Calculated properties

A (010) slab of monoclinic Ga4N3As (Cm) (8.4 Å film) was studied in r2SCAN+SOC, where its theoretical smallest direct gap equals 0.874 eV.

Within HISS, trigonal BaCa2P2 (P-3m1) is found to have a theoretical smallest direct gap of 2.559 eV.

A (001) slab of monoclinic Cs2PaF7 (C2/c) (7.0 Å film) was studied in HSE06 hybrid DFT, where its theoretical smallest direct gap equals 6.715 eV.

A (11-20) slab of trigonal ordered Al0.5Ga0.5N (P3m1) (7.9 Å film) was studied in HSE06@PBE, where its theoretical smallest direct gap equals 3.382 eV.

Within OFR2, triclinic BaSiTe3 (P-1) is found to have a theoretical smallest direct gap of 1.382 eV.

Rb2Te5 (C2/m) was studied in HSE06 hybrid DFT, where its theoretical smallest direct gap equals 1.336 eV.

monoclinic PtS2Cl2 (C2/m) was studied in HISS, where its theoretical smallest direct gap equals 1.808 eV.

Within HSE03, a (001) slab of orthorhombic ordered Sc0.75Al0.25N (Pmmn) (12.3 Å film) is found to have a theoretical smallest direct gap of 1.426 eV.

Within HSEsol, a (100) slab of monoclinic ordered In2S1.5Se1.5 (C2) (4.9 Å film) is found to have a theoretical smallest direct gap of 1.538 eV.

Within TPSS, the (11-20) surface of Al2BP2As (P3m1) (9.2 Å film) is found to have a theoretical smallest direct gap of 0.819 eV.

The (010) surface of CdSnAsSb (Cc) (4.5 Å film) was studied in HSEsol, where its theoretical smallest direct gap equals 1.437 eV.

Within HSE06 hybrid DFT, tetragonal Ag2HgGeTe4 (I-42m) is found to have a theoretical smallest direct gap of 0.211 eV.

A 2D sheet of monoclinic InSbS (C2/m) (2 layers) was studied in mTASK, where its theoretical smallest direct gap equals 2.733 eV.

A (010) thin film of FrLi2As (about 14 Å thick (on the ordered crystal's own axes), with Ag for the outermost Li) was studied in HSEsol, where its theoretical smallest direct gap equals 0.986 eV.

monoclinic CoSI (C2/m) was studied in rev-vdW-DF2 (remark: doubtful: the gap is so narrow that the bands may be crossed or inverted), where its theoretical smallest direct gap equals 0.261 eV.

A (110) slab of monoclinic FrCuAs (C2/m) (11.9 Å film) was studied in HSE06 hybrid DFT, where its theoretical smallest direct gap equals 0.441 eV.

A (11-20) slab of rhombohedral CaHgBr2 (R-3m) (10.4 Å film) was studied in MS-PBEl, where its theoretical smallest direct gap equals 2.847 eV.

Within HSE06 hybrid DFT, a (100) slab of orthorhombic Ca2MgO3 (Immm) (9.7 Å film) is found to have a theoretical smallest direct gap of 3.244 eV.

The (11-20) surface of HgSnS (P3m1) (5.9 Å film) was studied in HSE12, where its theoretical smallest direct gap equals 1.928 eV.

tetragonal Pb2OF2 (P42/nmc) was studied in HSE06 hybrid DFT, where its theoretical smallest direct gap equals 4.161 eV.

A (100) slab of orthorhombic zinc oxide (ZnO) (Pbca) (8.2 Å film) was studied in HSE06 hybrid DFT, where its theoretical smallest direct gap equals 2.897 eV. Measurements on bulk ZnO (hexagonal, P63mc) find a band gap of 3.35 eV.

A (100) slab of tetragonal lanthanum oxybromide (LaOBr) (P4/nmm) (12.3 Å film) was studied in HSE06 hybrid DFT, where its theoretical smallest direct gap equals 4.997 eV. In the lab, bulk LaOBr (P4/nmm) shows a band gap of 5.35 eV (powder, diffuse reflectance).

orthorhombic K2CuVSe4 (Fddd) was studied in DFT-LDA, where its theoretical smallest direct gap equals 1.128 eV.

A (100) slab of tetragonal Li2HgSiSe4 (I-42m) (5.7 Å film) was studied in EV93, where its theoretical smallest direct gap equals 1.655 eV.

trigonal Cs2KI3 (P-3m1) was studied in HSE06 hybrid DFT, where its theoretical smallest direct gap equals 4.808 eV.

A (11-20) slab of rhombohedral In5NP4 (R3m) (8.1 Å film) was studied in DFT (PBEsol), where its theoretical smallest direct gap equals 0.897 eV.

Within HISS, a (110) film of BeSnSb2 (about 11 Å thick (on the ordered crystal's own axes), with As for the outermost Sb) is found to have a theoretical smallest direct gap of 0.917 eV.

A (100) slab of tetragonal KNaLaNbO5 (P4/nmm) (5.8 Å film) was studied in HSE06 hybrid DFT, where its theoretical smallest direct gap equals 4.148 eV.

trigonal BaAl2Ti2O8 (P-3) was studied in HSEsol+SOC, where its theoretical smallest direct gap equals 6.638 eV.

Within HSE06 hybrid DFT, hexagonal lithium arsenide (Li3As) (P63/mmc) is found to have a theoretical smallest direct gap of 2.523 eV.

The (0001) surface of CdO (P63/m) (5.6 Å film) was studied in DFT (PBEsol), where its theoretical smallest direct gap equals 1.462 eV. Measurements on bulk CdO (Fm-3m) find a smallest direct gap of 2.2 eV.

Within PBEsol+D3, the (11-20) surface of BaLaNO (R3m) (7.5 Å film) is found to have a theoretical smallest direct gap of 1.173 eV.